Compound  Space group  Functional  Result  experiment
ZrNb₂Ru₃  P4/mmm  DFT-r2SCAN  ⟨q_Bader⟩(Zr) 1.51 e; ⟨q_Bader⟩(Nb) 1.15 e; ⟨q_Bader⟩(Ru) -1.27 e  -
V2O5  P-1  DFT-HSE06  computed smallest direct band-gap energy Eg,dir 3.54 eV; computed electronic band gap Eg with SOC included 3.44 eV  V2O5 (Pmmn): smallest direct gap = 2.3 eV (powder, diffuse reflectance), band gap = 2.1 eV
CaCuBi  P6₃/mmc  r2SCAN+rVV10  interband part of Im ε(ω) at a photon energy of 3 eV 12; interband part of Im ε(ω) at a photon energy of 5 eV 6.3  -
BaBe₂As₂  I4/mmm  r2SCAN shifted to the HSE06 gap  computed E_onset − Eg 0.13 eV; E_onset (direct absorption, α = 10/μm) 2.69 eV; α_dir(589 nm) 3.8 per μm; maximum theoretical PV efficiency for a 0.5-micrometer-thick absorber (direct absorption only) 19.9 %  -